compound & space group & case & theory & remark & result & lab value \\
\hline
ScBN$_{2}$ & R3m & - & PET-OMat-S (machine-learned potential) & without LO-TO splitting & top zone-centre optical mode 966 1/cm & - \\
HfZrW$_{2}$O$_{8}$ & C222 & - & DFT-PBE & - & theoretical E$_{g}$ 0.00 eV & - \\
ferroelectric LiTaO$_{3}$ & - & - & DFT-HSE06 & - & theoretical minimum direct band gap 5.372 eV & smallest direct gap = 4.9 eV (298 K) \\
α-MgCl$_{2}$ & R-3m & under 1 GPa & PBE+D3(BJ) & without LO-TO splitting & top zone-centre optical mode 352 1/cm & - \\
CoAgNi$_{2}$Ge$_{4}$ & Pm & - & MACE-MPA-0 (machine-learned potential) & - & G$_{Hill}$ 39.37 GPa; VRH-averaged elastic modulus E 105.0 GPa; Hill-averaged Poisson ratio 0.334; longitudinal sound speed in the polycrystalline material 4.425 km s⁻¹; v$_{t}$ (polycrystal) 2.211 km s⁻¹; θ$_{D}$^el 300.7 K & - \\
CdAgCu & Imma & ε$_{biax}$ = +2% in the (010) plane & DFT-PBEsol & - & theoretical E$_{g}$ 0.00 eV & - \\
Ta3AlC2 & P63/mmc & - & DFT-PBE & - & lattice parameter along the a axis 3.101 Å; length of lattice vector c 19.28 Å; mass per unit volume 12.28 g/cm3; average nearest-neighbor distance 2.310 Å; distance from tantalum to the closest atom in its first coordination shell 2.193 Å; longest Ta–X distance (X = first-shell neighbor) 2.223 Å & a = 3.09, c = 19.15 Å (MAX phase), density = 12.2 g/cm³ (theoretical density from lattice parameters) \\
MgNi3O4 & R-3m & +1.2% biaxial strain in the (11-20) plane & DFT-PBEsol & - & lattice parameter along the a axis 5.891 Å; length of lattice vector c 7.231 Å; mass per unit volume 6.129 g/cm3; average nearest-neighbor distance 2.069 Å; distance from magnesium to the closest atom in its first coordination shell 2.069 Å; longest Mg–X distance (X = first-shell neighbor) 2.092 Å & - \\
BiBr$_{3}$ & P6$_{3}$/m & - & DFT-r2SCAN & - & theoretical minimum direct band gap 3.280 eV & - \\
GeSi$_{8}$C & Imm2 & - & DFT-PBE & - & longest C–X distance (X = first-shell neighbor) 2.106 Å & - \\
LiIn & Pm-3m & - & MACE-MPA-0 (machine-learned potential) & - & G$_{Hill}$ 19.38 GPa; VRH-averaged elastic modulus E 47.17 GPa; elastic stiffness coefficient c$_{11}$ 39.88 GPa; elastic stiffness coefficient c$_{12}$ 21.71 GPa; elastic stiffness coefficient c$_{44}$ 32.00 GPa; Hill-averaged Poisson ratio 0.217 & - \\
MgZn$_{2}$O$_{3}$ & Cmc2$_{1}$ & - & DFT-PBE & - & volume per atom 12.3 A^3/atom & - \\
Na$_{3}$NbO$_{8}$ & I-42m & - & DFT-r2SCAN & doubtful & reciprocal of the direction-averaged inverse hole effective mass 4.845 m_e & - \\
Nb$_{3}$SnS$_{8}$ & Imm2 & - & optB86b-vdW & doubtful & electronic density of states near the Fermi level (within about 0.4 eV) 0.567 states/eV per atom & - \\
CuInAl & Fmmm & - & DFT (LDA) & - & volume per atom 16.5 A^3/atom & - \\
Mg$_{2}$ZnO$_{3}$ & I4/mmm & uniaxially strained by +0.8% along [100] & DFT (LDA) & - & frequency of the lowest Γ-point optical mode (negative values denote imaginary frequencies) 167.7 1/cm & - \\
Pb2SSe & P4/nmm & - & DFT-HSE06 & - & theoretical minimum direct band gap 0.902 eV & PbS0.5Se0.5 (alloy, Fm-3m): band gap = 0.33 eV (300 K) \\
LiNbO$_{3}$ & R-3 & in the LiAsO$_{3}$ lattice & vdW-DF-cx & - & reciprocal of the direction-averaged inverse hole effective mass 1.978 m_e & - \\
CoNi$_{3}$Si$_{8}$ & R-3m & uniaxially strained by +2% along [100] & DFT (LDA) & - & volume per atom 12.7 A^3/atom & - \\
SnReS$_{4}$ & P2/m & in the SnReSe$_{4}$ lattice & DFT (LDA) & - & magnetization M 0.10 μB per atom & - \\
Ba$_{2}$ScNbO$_{6}$ & Pmm2 & ε$_{biax}$ = +1.2% in the (010) plane & DFT-PBEsol & - & volume per atom 14.1 A^3/atom & - \\
TiSTe & P6$_{3}$mc & in the MoSTe lattice & PBE+D3(BJ) & - & electronic density of states near the Fermi level (within about 0.2 eV) 1.037 states/eV per atom; elastic stiffness coefficient c$_{11}$ 34.55 GPa; elastic stiffness coefficient c$_{12}$ 94.02 GPa; elastic stiffness coefficient c$_{13}$ 24.93 GPa; elastic stiffness coefficient c$_{33}$ 91.46 GPa; elastic stiffness coefficient c$_{44}$ 11.27 GPa & - \\
TaNb2AsP2 & Cm & - & PET-OMat-S (machine-learned potential) & - & bulk modulus B 183 GPa & - \\
MnNiP$_{2}$S$_{6}$ & C2 & - & DFT (LDA) & - & volume per atom 17.2 A^3/atom & - \\
Ta$_{7}$WC$_{6}$Si$_{2}$ & Cm & +1.6% [001] uniaxial strain, lateral dimensions fixed & MACE-MPA-0 (machine-learned potential) & - & strain energy per atom 3.402 meV atom⁻¹; stress along the uniaxial loading direction (positive for tension) 5.258 GPa & - \\
CaTiGa4 & P6/mmm & - & DFT-PBEsol & doubtful & electronic density of states near the Fermi level (within about 0.2 eV) 0.647 states/eV per atom & - \\
PbZnS$_{2}$ & P3m1 & - & HSE06@PBE & - & theoretical minimum direct band gap 2.127 eV & - \\
TaGaP & P-62m & uniaxially strained by +1% along [0001] & DFT-PBEsol & - & volume per atom 15.4 A^3/atom & - \\
YLuSi$_{2}$O$_{7}$ & C2 & under 6 GPa & DFT-PBEsol & - & frequency of the lowest Γ-point optical mode (negative values denote imaginary frequencies) 97.12 1/cm; direction-averaged optical dielectric constant 3.328; long-wavelength refractive index n$_{∞}$ averaged over polarisation directions 1.824 & - \\
NbTi2W3N6 & P3m1 & at 2.5 GPa & DFT-r2SCAN & - & lattice parameter along the a axis 2.864 Å; length of lattice vector c 16.91 Å; mass per unit volume 11.39 g/cm3; average nearest-neighbor distance 2.160 Å; distance from titanium to the closest atom in its first coordination shell 2.122 Å; longest Ti–X distance (X = first-shell neighbor) 2.125 Å & - \\
Co3Ir2Si10 & R-3m & - & DFT-PBEsol & - & frequency of the lowest Γ-point optical mode (negative values denote imaginary frequencies) 48.84 1/cm & - \\
half-Heusler ScNiSb & F-43m & - & DFT-PBE & - & bulk modulus B 103 GPa & - \\